Experimentally, LaGe (Cmcm) has a volume of 26.46 Å³/atom (diffraction). PET-MAD-S 1.6 (machine-learned potential) gives LaGe [No. 194] (initially wurtzite) a volume of 37.3 Å^3/atom.
DFT-LDA gives BeCd<sub>6</sub>Te<sub>7</sub> [No. 146] an effective mass of electrons of 0.06 m0.
r2SCAN meta-GGA gives ordered Ca<sub>2</sub>AlGeAs<sub>0.5</sub>P<sub>0.5</sub> [No. 6] a ΔE<sub>f</sub> of -0.89 eV per atom.
DFT-LDA predicts that Zr<sub>2</sub>TiS<sub>2</sub>Se<sub>4</sub> [No. 156] (biaxial ε<sub>∥</sub> = -2%, (0001) plane) has a near-Fermi-level density of states (DOS, window half-width ≈ 0.2 eV) of 0.203 states/eV per atom.
PET-OMat-S (machine-learned potential) gives La2PdCuGe2 [P-6m2] a Hill shear modulus of 25.57 GPa, an isotropic Young's modulus in the Voigt–Reuss–Hill (VRH) scheme of 68.93 GPa, an elastic stiffness c11 of 126.9 GPa, an elastic stiffness c12 of 73.54 GPa, an elastic stiffness c13 of 56.74 GPa and an elastic stiffness c33 of 80.55 GPa.
GGA-PBEsol gives RbNiO<sub>6</sub>I [No. 149] (4.5 GPa) an effective mass of electrons of 2.47 m0.
DFT-LDA gives CrPTe<sub>3</sub> [No. 12] a volume of 25.9 Å^3/atom.
revTPSS predicts that SrHfS3 [R-3] has a calculated E<sub>g</sub>^dir of 2.589 eV.
HSE06 hybrid DFT gives Ca<sub>2</sub>HfNbSe<sub>6</sub> [No. 123] (lattice parameters set to Sr<sub>2</sub>HfNbSe<sub>6</sub> values) a calculated E<sub>gap</sub> of 0.00 eV.
r2SCAN+D3(BJ) gives As<sub>4</sub>TeO<sub>7</sub> [No. 2] a crystal density of 4.217 g/cm³, a mean nearest-neighbour distance of 1.788 Å, a unit cell dimension a of 6.834 Å, a b of 7.425 Å, a lattice parameter c of 8.817 Å and a mean first-shell distance at the Te site of 2.398 Å.
r2SCAN meta-GGA predicts that Ba<sub>3</sub>Tl<sub>2</sub>O<sub>6</sub> [No. 139] (lattice parameters set to Ba<sub>3</sub>In<sub>2</sub>O<sub>6</sub> values) has a near-Fermi-level density of states (DOS, window half-width ≈ 0.4 eV) of 0.059 states/eV per atom.
WC gives VCu<sub>3</sub> [No. 221] a volume of 12.3 Å^3/atom.
GGA-PBEsol gives Zr<sub>2</sub>Mo<sub>2</sub>CN<sub>3</sub> [No. 44] a volume of 11.2 Å^3/atom.
optPBE-vdW gives BaRhWO6 [P312] a ΔE<sub>f</sub> of -2.13 eV per atom.
PET-OMat-S (machine-learned potential) predicts that CuV2Se4 [C2/m] has a lowest zone-center optical phonon frequency (negative if imaginary) of 70.34 cm-1.
r2SCAN meta-GGA gives hexagonal InGaO<sub>3</sub> (strained +1.12% in shear between [11-20] and [0001]) an elastic strain energy of 0.448 meV per atom and a shear stress of 1.117 GPa.